{"formula": "NbPdSi", "sg": "Pnma", "xc": "DFT (r2SCAN)", "a [Å]": 6.466, "b [Å]": 3.750, "cell length c [Å]": 7.459, "theoretical density [g/cm3]": 8.352, "avg. NN distance rNN [Å]": 2.509, "mean bond length at the Si site for 9-fold coordination [Å]": 2.596, "expt.": "a = 6.43, b = 3.767, c = 7.444 Å (Guinier powder X-ray diffraction, on the paper's own axes)"}
{"formula": "hexagonal sodium phosphide", "xc": "DFT (r2SCAN)", "a [Å]": 4.917, "cell length c [Å]": 8.761, "theoretical density [g/cm3]": 1.809, "avg. NN distance rNN [Å]": 2.869, "closest atom–atom distance [Å]": 2.839, "expt.": "a = 4.98, c = 8.8 Å (Na3As type), density 1.74 g/cm³ (hexagonal, calculated density)"}
{"formula": "NiAu2Sn4", "sg": "C2/m", "xc": "DFT (r2SCAN)", "a [Å]": 12.73, "b [Å]": 4.131, "cell length c [Å]": 6.833, "theoretical density [g/cm3]": 10.08, "avg. NN distance rNN [Å]": 2.659, "interaxial angle β in the conventional cell [deg]": 121.8}
{"formula": "La2MnPt4Si3", "sg": "P-4m2, no. 115", "xc": "DFT (PBEsol)", "remark": "not the ground state", "a [Å]": 4.258, "cell length c [Å]": 9.974}
{"formula": "inverse Heusler Fe2CoSi", "xc": "DFT (PBEsol)", "a [Å]": 5.532, "theoretical density [g/cm3]": 7.795, "avg. NN distance rNN [Å]": 2.396, "mean bond length at the Si site for 8-fold coordination [Å]": 2.396, "expt.": "a = 5.64 Å (polycrystal, 295 K, powder X-ray diffraction)"}
{"formula": "LiBiZr2O6", "sg": "R3, no. 146", "xc": "DFT (r2SCAN)", "a [Å]": 5.649, "cell length c [Å]": 14.39}
{"formula": "hexagonal MnCoGe", "sg": "P63/mmc", "case": "Bi substituting for Mn, 1 in 12", "xc": "DFT (r2SCAN)", "a [Å]": 4.056, "cell length c [Å]": 5.655, "volumetric strain based on volume per atom [%]": 5.579}
{"formula": "ScZrRuIn", "sg": "P4mm, no. 99", "case": "Hf-for-Sc substitution (Hf_Sc), 1 in 8", "xc": "DFT (r2SCAN)", "a [Å]": 3.227, "cell length c [Å]": 7.513, "mean dopant-site bond length (CN = 13) [Å]": 3.049, "volumetric strain based on volume per atom [%]": 0.386}
{"formula": "Ti2BrI5", "sg": "Amm2, no. 38", "xc": "r2SCAN+D3(BJ)", "remark": "doubtful: the cell's symmetry or starting geometry may have kept it from a lower structure", "a [Å]": 6.605}
{"formula": "Sc5Ga2Sn", "sg": "Fmmm", "case": "Pb substituting for Sn, 1 in 4", "xc": "DFT (r2SCAN)", "a [Å]": 10.39, "b [Å]": 10.40, "cell length c [Å]": 12.86, "mean dopant-site bond length (CN = 10) [Å]": 3.122, "volumetric strain based on volume per atom [%]": 0.325}
{"formula": "MgYRh", "sg": "Pnma, no. 62", "case": "Al-for-Mg substitution (Al_Mg), 1 in 8", "xc": "DFT (r2SCAN)", "a [Å]": 7.030, "b [Å]": 4.108, "cell length c [Å]": 8.463, "mean dopant-site bond length (CN = 12) [Å]": 3.006, "volumetric strain based on volume per atom [%]": -0.910}
{"formula": "YB6", "sg": "Pm-3m", "case": "Ru substituting for Y, 1 in 8", "xc": "DFT (r2SCAN)", "a [Å]": 4.099, "volumetric strain based on volume per atom [%]": 0.705}
{"formula": "CaAg5F8", "sg": "I-4, no. 82", "xc": "DFT (PBEsol)", "a [Å]": 7.023, "cell length c [Å]": 7.972}
{"formula": "ScAgCrWO8", "sg": "I-4m2, no. 119", "xc": "hybrid DFT (HSE06)", "a [Å]": 7.171, "cell length c [Å]": 6.232, "theoretical density [g/cm3]": 5.353, "avg. NN distance rNN [Å]": 1.809, "mean bond length at the Cr site for 4-fold coordination [Å]": 1.640, "mean bond length at the W site for 4-fold coordination [Å]": 1.779}
{"formula": "δ-MoN", "sg": "P63mc", "case": "Ir substituting for Mo (site 1 of 2), 4.17% Ir", "xc": "DFT (r2SCAN)", "a [Å]": 5.742, "cell length c [Å]": 5.645, "mean dopant-site bond length (CN = 6) [Å]": 2.233, "volumetric strain based on volume per atom [%]": 0.306}
{"formula": "LaS2 (lanthanum disulfide)", "sg": "Pnma, no. 62", "case": "Se-for-S substitution (Se_S) (site 2 of 3), 1 in 32", "xc": "DFT (r2SCAN)", "a [Å]": 8.202, "b [Å]": 16.46, "cell length c [Å]": 4.164, "average distance from the dopant site to its nearest neighbor [Å]": 2.263, "volumetric strain based on volume per atom [%]": 0.395}
{"formula": "CoNi3Al3", "sg": "Imm2", "xc": "DFT (r2SCAN)", "a [Å]": 2.687, "b [Å]": 3.446, "cell length c [Å]": 18.12, "theoretical density [g/cm3]": 6.254, "avg. NN distance rNN [Å]": 2.441, "closest atom–atom distance [Å]": 2.408}
{"formula": "Cu2Al3", "sg": "P-3m1, no. 164", "xc": "DFT (r2SCAN)", "a [Å]": 4.095, "cell length c [Å]": 5.008, "expt.": "a = 4.106, c = 5.094 Å (τ3)"}
{"formula": "Fr2Ag2HfSe4", "sg": "C2", "case": "Au substituting for Ag (site 1 of 2), 1 in 8", "xc": "DFT (r2SCAN)", "a [Å]": 6.326, "b [Å]": 14.71, "cell length c [Å]": 6.359, "mean dopant-site bond length (CN = 4) [Å]": 2.670, "volumetric strain based on volume per atom [%]": -0.440}
{"formula": "LuO2", "sg": "C2/m, no. 12", "case": "Sc-for-Lu substitution (Sc_Lu), 1 in 8", "xc": "DFT (r2SCAN)", "a [Å]": 6.733, "b [Å]": 3.553, "cell length c [Å]": 6.004, "mean dopant-site bond length (CN = 7) [Å]": 2.211, "volumetric strain based on volume per atom [%]": -1.603}
{"formula": "γ′-trinickel aluminide", "sg": "Pm-3m, no. 221", "case": "Cu-for-Al substitution (Cu_Al), 1 in 8", "xc": "DFT (r2SCAN)", "a [Å]": 3.524, "mean dopant-site bond length (CN = 12) [Å]": 2.487, "volumetric strain based on volume per atom [%]": -0.195}
{"formula": "CuTiZrS4", "sg": "Imma, no. 74", "xc": "DFT (r2SCAN)", "a [Å]": 7.134, "b [Å]": 7.306, "cell length c [Å]": 10.19}
{"formula": "RbK4CuO2Se", "sg": "P4/mmm, no. 123", "case": "Cs-for-Rb substitution (Cs_Rb), 1 in 4", "xc": "DFT (r2SCAN)", "a [Å]": 5.277, "cell length c [Å]": 9.151, "mean dopant-site bond length (CN = 2) [Å]": 2.849, "volumetric strain based on volume per atom [%]": 1.083}
{"formula": "In2Ga5P3Sb4", "sg": "P1, no. 1", "case": "Si-for-Ga substitution (Si_Ga) (site 3 of 5), 1 in 15", "xc": "DFT (r2SCAN)", "a [Å]": 4.231, "b [Å]": 4.246, "cell length c [Å]": 24.26, "mean dopant-site bond length (CN = 4) [Å]": 2.609, "volumetric strain based on volume per atom [%]": 0.452}